Simulation summary

At the DFT-PBE level, Au2ZnGeS4 (space group I-42m) (at 4.5 GPa) shows a computed energy band gap of 0.00 eV.
In the lab, Mg0.5Zn0.5O (alloy) shows a band gap of 4.5 eV (film, metastable solid solution). At the DFT (LDA) level, MgZnO2 (space group P3m1) (+1% isotropic strain within the (0001) plane) shows a computed energy band gap of 1.64 eV.
At the GW (G0W0@PBEsol) level, BaSrTiHfO6 (space group I-4) shows a computed energy band gap of 4.33 eV.
Experimentally, unstrained ZnV2O6 (C2/m) has a band gap of 2.09 eV (powder, diffuse reflectance). At the DFT-r2SCAN level, ZnV2O6 (space group C2) (+2.4% biaxial strain in the (001) plane) (remark: doubtful: this method may have relaxed the cell to another structure than the given one) shows a computed energy band gap of 2.71 eV.
In experiments on ZrO2 (P42/nmc), the band gap is 5.8 eV (tetragonal). According to DFT (LDA), tetragonal zirconia has a computed energy band gap of 3.92 eV.
At the HSE06@PBE level, a 2D sheet of InGaSe2 (biaxial strain ε∥ = +2%) shows a computed energy band gap of 2.11 eV.
According to revPBE, Sc3InN4 (space group Cmmm) (+2% uniaxial deformation along [001], cell otherwise fixed) has a computed energy band gap of 0.78 eV.
At the DFT-PBEsol level, HfZrMo2C4 (space group C2/m) (-1.6% biaxial strain in the (001) plane) shows a computed energy band gap of 0.00 eV.
At the GFN1-xTB (tight binding) level, GeSi11 (space group Cm) (+3.6% (001) biaxial strain, out-of-plane dimension fixed) shows a computed energy band gap of 0.44 eV.
In experiments on LaGaO3 (Pnma), the band gap is 4.4 eV. At the DFT-PBE level, rhombohedral lanthanum gallate shows a computed energy band gap of 4.06 eV.
Experiment gives unstrained Ta5Si3 (I4/mcm) a band gap of 0 eV (metallic, no gap). According to DFT (LDA), alpha-pentatantalum trisilicide (space group I4/mcm) (+1.6% isotropic strain within the (001) plane) has a computed energy band gap of 0.00 eV.
According to DFT-PBE, Al6P5As (space group P3m1) has a computed energy band gap of 1.29 eV.
According to DFT-PBE, InGaCdO4 (space group R3m) (same cell size and shape as InGaZnO4) has a computed energy band gap of 0.99 eV.
At the DFT-r2SCAN level, Ga2AlP3 (space group I-4m2) (-1.6% isotropic strain within the (001) plane) shows a computed energy band gap of 1.79 eV.
At the GFN1-xTB (tight binding) level, Nb2W2S5TeSe2 (space group Pm) (sheared by +1.12% between the [010] and [100] axes) (remark: doubtful: it relaxed to a cell whose proportions differ from the given one's by over 8%) shows a computed energy band gap of 0.00 eV.
At the DFT-HSE06 level, wurtzite-derived zinc silicon nitride (-3% uniaxial deformation along [001], cell otherwise fixed) shows a computed energy band gap of 5.10 eV.
At the AM05 level, HfNbCrN3 (space group P3m1) (uniaxially strained by +1% along [0001]) shows a computed energy band gap of 0.00 eV.
Measurements on ZrTiO4 (alloy, Pbcn) find a band gap of 3.65 eV (diffuse reflectance at room temperature). According to WC, zirconium titanate (space group P-4m2) has a computed energy band gap of 2.40 eV.
According to LAK, NiAgIn3 (space group P3m1) has a computed energy band gap of 0.00 eV.
According to PW91, TiZrS4 (space group P-3m1) (-1.2% biaxial strain in the (0001) plane) has a computed energy band gap of 0.22 eV.
At the WC level, K3GaSe3 (space group P21/c) shows a computed energy band gap of 2.04 eV.
At the PBE0@PBE level, HfZrO4 (space group P-4m2) (at 3 GPa) shows a computed energy band gap of 7.03 eV.
At the GW (G0W0@PBE) level, NaAgB2H8 (space group P3m1) shows a computed energy band gap of 5.54 eV.
At the DFT-HSE06 level, Si2CGe (space group P-6m2) (at a pressure of 8 GPa) shows a computed energy band gap of 0.00 eV.